compound & symmetry & system & method & remark & result & experiment \\
\hline
wurtzite InN & P63mc & - & GFN1-xTB (tight binding) & - & elastic constant C44 22.84 GPa; Poisson's ratio (Hill average) 0.335; Vickers hardness (empirical estimate) 4.312 GPa; longitudinal speed of sound in a polycrystal 4.326 km/s; transverse speed of sound in a polycrystal 2.156 km/s; elastic Debye temperature 277.9 K & Vickers hardness 11.2 GPa, Debye temperature 674 K (300 K); InN (P63mc): C44 55 GPa (film, grazing-incidence inelastic x-ray scattering) \\
Pb3ZrTi2O9 & Cmm2 & - & DFT (PBE) & - & longest distance from Pb to its first shell of neighbours 2.905 Å & - \\
lanthanum lutetium oxide & P3m1, #156 & at 4 GPa & DFT (PBE) & - & volume 14.3 Å³ per atom & - \\
Ga3N2P & P3m1, #156 & - & DFT (PBEsol) & - & lattice constant a 3.386 Å; lattice constant c 16.86 Å; density 5.318 g/cm³; mean distance to the nearest neighbour 2.030 Å; shortest distance from N to its first shell of neighbours 1.947 Å; longest distance from N to its first shell of neighbours 2.036 Å & - \\
PbZnSSe & P3m1 & - & HSE06@PBE & - & theoretical smallest direct gap 1.821 eV & - \\
Hf3ZrO8 & Pmm2, #25 & - & DFT (LDA) & doubtful & hole mass (harmonic mean over directions) 1.164 m_e & - \\
MgZnSe2 & R3m, #160 & - & DFT (LDA) & - & hole mass (harmonic mean over directions) 0.293 m_e & - \\
indium monosulfide & - & sheet, +1.5% uniaxial strain in its plane, at right angles to a shortest lattice vector & DFT (PBE) & - & electron affinity 4.73 eV & - \\